Formula	Space group	Case	Theory	Remark	Result	observed
Co₂RhNi₃Zn₆	Immm	-	DFT (PBEsol)	-	atomic volume 11.7 Å³ per atom	-
Nb₆MoW₂Pt₃	Immm	-	PET-OMat-S (machine-learned potential)	doubtful: the cell and its end members may not have kept one structure	mixing enthalpy with respect to Fm3̄m Nb₂MoPt and Fm3̄m Nb₂WPt -0.878 meV atom⁻¹	-
PtTe3	P4/mmm	-	r2SCAN meta-GGA	-	density of states within about 0.2 eV of the Fermi energy 0.468 states/eV per atom	-
delafossite YCuO2	R-3m	-	B1WC	-	theoretical bandgap 3.95 eV	YCuO2 (phase not stated): optical gap = 3.5 eV
antifluorite Sr₂Si	-	under biaxial strain of -1.6% in the (001) plane	DFT-LDA	-	theoretical bandgap 0.16 eV	-
HfZrSc₂Ga₄Sb₄	I4mm	-	DFT (PBEsol)	-	aggregate shear-wave velocity VS 2.038 km s⁻¹; Debye temperature from elastic constants 246.3 K	-
Bi₂OS₂	P4/nmm	-	vdW-DF-C09	-	lowest optical-branch frequency at the BZ center (negative for an imaginary mode) 26.29 cm⁻¹	-
SrHOI	P63mc	at 3 GPa	DFT (PBEsol)	-	static εr 7.1	-
In₂AlAsSb₂	P3m1	under biaxial strain of -1% in the (0001) plane	HSE06 hybrid DFT	-	atomic volume 30.3 Å³ per atom	-
beta-ZnMoO₄	-	(100)-plane biaxial strain: -4.5%, cell clamped out of plane	DFT (PBEsol)	without LO-TO splitting	highest optical phonon frequency at Γ 911 cm⁻¹	unstrained ZnMoO4 (P2/c): highest zone-centre phonon = 878 cm⁻¹ (powder, FT-Raman)
delafossite AgInO2	R-3m	+2% uniaxial strain along [11-20], other dimensions held	SOGGA	-	theoretical minimum direct band gap 0.942 eV	unstrained AgInO2 (3-layer polytype, R-3m): smallest direct gap = 3.0 eV (powder, diffuse reflectance)
Sr₂Ca₂SbBiO	I4mm	-2% [001] uniaxial strain	r2SCAN meta-GGA	-	atomic volume 27.9 Å³ per atom	-
Mo₂RuCu	Fm3̄m	-	r2SCAN meta-GGA	-	heat of formation 0.45 eV/atom	-
Ba₂CaZn₃O₃S₃	R3	under biaxial strain of -3% in the (0001) plane	r2SCAN meta-GGA	-	unit cell dimension a 6.609 angstrom; unit-cell edge length c 18.26 angstrom; ρ 4.723 g cm⁻³; mean distance to the closest neighbouring atom 2.139 angstrom; shortest Ba nearest-neighbour distance 2.491 angstrom; longest Ba–X distance (X = first-shell neighbor) 2.499 angstrom	-
Sb₂S₂Se	R3m	-	MACE-MPA-0+D3(BJ) (machine-learned potential)	-	Hill shear modulus 17.84 GPa; VRH Young's modulus 46.72 GPa; c11 76.59 GPa; c12 28.31 GPa; c13 32.02 GPa; c33 43.51 GPa	-
Ti4AlSn	C2/m	-	r2SCAN meta-GGA	-	density of states within about 0.2 eV of the Fermi energy 0.622 states/eV per atom; Drude plasma energy ħω_p averaged over directions 3.415 eV; bulk resistivity × MFP, directional mean 17.41 10⁻¹⁶ Ω m²	-
Cd₂AuZn₃	R3̄m	-	MACE-MPA-0 (machine-learned potential)	-	Hill shear modulus 22.70 GPa; VRH Young's modulus 61.75 GPa; c11 94.36 GPa; c12 51.91 GPa; c13 64.70 GPa; c33 121.9 GPa	-
GeTe2	P42/mnm	-	PET-OMAD-S (machine-learned potential)	-	atomic volume 29.8 Å³ per atom	-
La2PtTe	R-3m	-	optB88-vdW	-	lowest optical-branch frequency at the BZ center (negative for an imaginary mode) 72.62 cm⁻¹	-
Ge₃C	R3̄m	under biaxial strain of +0.8% in the (0001) plane	DFT-LDA	-	atomic volume 16.6 Å³ per atom	-
CaYLiS3	C2/m	-	HSE06 hybrid DFT	-	⟨d⟩ from the Li site to its 4 NNs 2.545 angstrom	-
Ti₂NbSn	Ama2	-	DFT (PBEsol)	-	compression modulus 139 GPa	-
β-TeO₃	-	(101̄0)-plane biaxial strain: +1.6%, cell clamped out of plane	rMS-RPBEl	-	strain energy Es 4.892 meV atom⁻¹; direction-averaged in-plane stress σip (positive for tension) 4.405 GPa	-
Th₂NAsO	P3m1	under biaxial strain of +1.5% in the (0001) plane	r2SCAN meta-GGA	without LO-TO splitting	highest optical phonon frequency at Γ 495 cm⁻¹	-